DFT results

## Cs2Pd3S4 (Fmmm), (110) surface, 5.4 Å film
HSE06 results
computed energy band gap: 0.92 eV

## Rb2MgHF3 (Immm, no. 71)
LDA results
computed energy band gap: 4.11 eV

## Ga4AlP3As2(11-20) (R3m, no. 160), 7.8 Å film
HSE06 results
computed energy band gap: 1.82 eV

## IrRhAl4, (010)-oriented slab, about 7 Å thick (on the ordered crystal's own axes)
HSE06 results
computed energy band gap: 0.00 eV

## BSe (Fmm2, no. 42)
HSE06+D3 results
computed energy band gap: 2.86 eV

## SrHF (P4/nmm), (100) surface, 14.3 Å film
HSE06 results
computed energy band gap: 3.87 eV

## Ti3AlGa (Cm, no. 8)
PBEsol results
computed energy band gap: 0.00 eV

## Sc4Sn2N (I4/mmm, no. 139)
r²SCAN results
computed energy band gap: 0.00 eV

## Al3In3PAs5 (P1)
HSE06 results
computed energy band gap: 1.74 eV

## Pt12GaPbAl2 (I4/mmm, no. 139)
optB88-vdW results
computed energy band gap: 0.00 eV

## α-PbO2 (Pbcn, no. 60)
HSE12s results
computed energy band gap: 0.35 eV
measured: PbO2 (β, P42/mnm): optical gap = 1.7 eV

## NaCuBrI(11-20) (P3m1, no. 156), 8.7 Å film
HISS results
computed energy band gap: 3.90 eV

## SrNi2Ga2(101) (I4/mmm, no. 139), 11.5 Å film
PBEsol results
computed energy band gap: 0.00 eV

## SC16 GaAs(001), 3.5 Å film
HSE06 results
computed energy band gap: 2.38 eV
measured: bulk GaAs (cubic, F-43m): band gap = 1.4 eV (298 K)

## La2CrO6(001) (C2/c, no. 15), 4.0 Å film
GW (G0W0@PBEsol) results
computed energy band gap: 6.03 eV
measured: bulk La2CrO6 (C2/c): band gap = 2.39 eV (powder, diffuse reflectance absorption edge)

## TaO(110) (Pm-3m, no. 221), 9.9 Å film
HISS results
computed energy band gap: 0.00 eV

## KLiO (Cmce), (001) surface, 12.8 Å film
PBEsol results
computed energy band gap: 2.03 eV

## BaAg2Te2(010) (Pnma, no. 62), 6.9 Å film
mBEEF results
computed energy band gap: 1.20 eV

## Ba2TaAs3, (100)-oriented slab, about 13 Å thick (on the ordered crystal's own axes), with Bi for the outermost As
PBEsol results
computed energy band gap: 0.00 eV

## Au3Sn2Ge2(001) (C2/m, no. 12), 18.7 Å film
HSE06 results
computed energy band gap: 0.00 eV

## RuZn3 (I4/mmm)
HSE12s results
computed energy band gap: 0.00 eV

## Ti4Mo (P21/m), (100) surface, 8.9 Å film
r²SCAN+SOC results
computed energy band gap: 0.00 eV

## RbCuTe3 (C2/c), (001) surface, 15.4 Å film
vdW-DF3-opt2 results
computed energy band gap: 0.00 eV

## YbPtGe(001) (Pnma, no. 62), 7.4 Å film
r²SCAN results
computed energy band gap: 0.00 eV
measured: bulk YbPtGe (Pnma): band gap = 0 eV (a metal, no gap)